Ta3N5 (Cmcm) by B3LYP -> unit-cell parameter a 3.886 angstrom, lattice parameter b 10.337 angstrom, c lattice constant 10.389 angstrom [experiment: a = 3.893, b = 10.264, c = 10.264 Å (diffraction, on the paper's own axes)]
Ga₃SmK₃B₁₂S₁₂I (#182) by optB86b-vdW -> unit-cell parameter a 12.853 angstrom, c lattice constant 9.291 angstrom [experiment: a = 12.921, c = 9.318 Å (293 K, diffraction)]
trigonal lithium hexafluorozirconate by r2SCAN0 -> unit-cell parameter a 4.919 angstrom, c lattice constant 4.617 angstrom [experiment: a = 4.98, c = 4.66 Å]
AuEuSb (#194) by r2SCANh -> unit-cell parameter a 4.696 angstrom, c lattice constant 8.539 angstrom [experiment: a = 4.669, c = 8.486 Å]
Ga2Sn2S5 (Pna21) by BEEF-vdW -> unit-cell parameter a 12.811 angstrom, lattice parameter b 6.436 angstrom, c lattice constant 11.166 angstrom [experiment: a = 12.41, b = 6.22, c = 10.88 Å (diffraction, on the paper's own axes)]
zircon-type erbium orthovanadate by LAK -> unit-cell parameter a 7.094 angstrom, c lattice constant 6.295 angstrom [experiment: a = 7.098, c = 6.272 Å (diffraction)]
gamma'-MoC (P63/mmc) by B3LYP -> unit-cell parameter a 3.041 angstrom, c lattice constant 10.583 angstrom [experiment: a = 2.932, c = 10.97 Å (γ', TiP type, probably stabilised by oxygen or other impurities)]
Al₄W (#8) by rev-vdW-DF2 -> unit-cell parameter a 5.267 angstrom, lattice parameter b 17.780 angstrom, c lattice constant 5.230 angstrom, ∠(a, c) 100.04 deg
ottemannite tin sesquisulfide (#62) by HSE06+D3 -> unit-cell parameter a 8.706 angstrom, lattice parameter b 3.732 angstrom, c lattice constant 13.726 angstrom [experiment: a = 8.878, b = 3.751, c = 14.02 Å (diffraction, on the paper's own axes)]
linnaeite (tricobalt tetrasulfide) by BEEF-vdW -> unit-cell parameter a 9.461 angstrom [experiment: a = 9.401 Å (linnaeite, spinel type, 298 K, X-ray diffraction)]
FeSi2 (Cmce) by LAK -> unit-cell parameter a 9.836 angstrom, lattice parameter b 7.733 angstrom, c lattice constant 7.804 angstrom [experiment: a = 9.879, b = 7.801, c = 7.837 Å (polycrystal, 295 K, powder X-ray diffraction, on the paper's own axes)]
orthorhombic palladium disulfide by vdW-DF2 -> unit-cell parameter a 5.681 angstrom, lattice parameter b 5.766 angstrom, c lattice constant 8.144 angstrom [experiment: a = 5.46, b = 5.541, c = 7.531 Å (powder, on the paper's own axes)]
EuZn2P2 (P-3m1) by RPBE -> unit-cell parameter a 4.134 angstrom, c lattice constant 6.967 angstrom [experiment: a = 4.085, c = 7.002 Å (trigonal anti-La2O3 (CaAl2Si2) type, single crystal, 213 K, single-crystal X-ray diffraction)]
Au₂Zr (#139) by revPBE+D3 -> unit-cell parameter a 3.524 angstrom, c lattice constant 8.743 angstrom [experiment: a = 3.544, c = 8.732 Å (MoSi2 type)]
chalcopyrite copper gallium disulfide (#122) by r2SCAN+D4 -> unit-cell parameter a 5.296 angstrom, c lattice constant 10.466 angstrom [experiment: a = 5.349, c = 10.47 Å (chalcopyrite)]
As2O5 (P212121) by r2SCANh -> unit-cell parameter a 4.628 angstrom, lattice parameter b 8.450 angstrom, c lattice constant 8.667 angstrom [experiment: a = 4.626, b = 8.45, c = 8.646 Å (diffraction, on the paper's own axes)]
demicheleite-(Br) (bismuth sulfide bromide) by OFR2 -> unit-cell parameter a 8.198 angstrom, lattice parameter b 4.033 angstrom, c lattice constant 9.918 angstrom [experiment: a = 8.02, b = 4.01, c = 9.7 Å (diffraction, on the paper's own axes)]
Mn₂BaSb₂ (#139) by PBE0 -> unit-cell parameter a 4.465 angstrom, c lattice constant 14.495 angstrom [experiment: a = 4.418, c = 14.4 Å (powder, Guinier X-ray diffraction)]
rock-salt YS (Fm-3m) by hybrid DFT (HSE06) -> unit-cell parameter a 5.504 angstrom [experiment: a = 5.5 Å (NaCl structure)]
Tl2Hg3Se4 (C2/c) by PBE0 -> unit-cell parameter a 12.463 angstrom, lattice parameter b 6.926 angstrom, c lattice constant 13.938 angstrom, ∠(a, c) 113.68 deg
pentaniobium trisilicide (Nb₅Si₃) (#140) by optB88-vdW -> unit-cell parameter a 6.610 angstrom, c lattice constant 11.928 angstrom [experiment: a = 6.57, c = 11.884 Å (α, tetragonal, Cr5B3 type)]
Tl₆SI₄ (#128) by rev-vdW-DF2 -> unit-cell parameter a 9.202 angstrom, c lattice constant 9.674 angstrom [experiment: a = 9.176, c = 9.588 Å (293 K, diffraction)]
sodium trihydrogen selenite (NaH₃Se₂O₆) (#14) by rev-vdW-DF2 -> unit-cell parameter a 5.767 angstrom, lattice parameter b 4.801 angstrom, c lattice constant 11.619 angstrom, ∠(a, c) 118.51 deg
C14 Os₂La by r2SCAN+rVV10 -> unit-cell parameter a 5.325 angstrom, c lattice constant 9.267 angstrom [experiment: a = 5.419, c = 9.083 Å (MgZn2 type (C14))]
orthorhombic europium trifluoride by r2SCAN+D3 -> unit-cell parameter a 6.632 angstrom, lattice parameter b 7.000 angstrom, c lattice constant 4.350 angstrom [experiment: a = 6.616, b = 7.013, c = 4.392 Å (diffraction, on the paper's own axes)]
FeSiO3 (Pbca) by r2SCAN+D4 -> unit-cell parameter a 5.213 angstrom, lattice parameter b 18.491 angstrom, c lattice constant 8.967 angstrom [experiment: a = 5.239, b = 18.417, c = 9.073 Å (diffraction, on the paper's own axes)]
CsCl-type cesium bromide by r2SCAN-L -> unit-cell parameter a 4.303 angstrom [experiment: a = 4.286 Å (CsCl type, 298 K)]
rock salt sodium iodide by rev-vdW-DF2 -> unit-cell parameter a 6.442 angstrom [experiment: a = 6.47 Å]
hauerite (manganese disulfide) by OFR2 -> unit-cell parameter a 5.945 angstrom [experiment: a = 6.101 Å (pyrite, 301 K, X-ray diffraction)]
Os₂RbO₆ beta-pyrochlore by vdW-DF-cx -> unit-cell parameter a 10.135 angstrom [experiment: a = 10.114 Å (β-pyrochlore)]
hcp holmium by SCAN -> unit-cell parameter a 3.564 angstrom, c lattice constant 5.538 angstrom [experiment: a = 3.577, c = 5.619 Å (hexagonal)]
smithsonite (zinc carbonate) (#167) by revPBE -> unit-cell parameter a 4.747 angstrom, c lattice constant 15.536 angstrom [experiment: a = 4.653, c = 15.025 Å (calcite type (smithsonite), 299 K, X-ray diffraction)]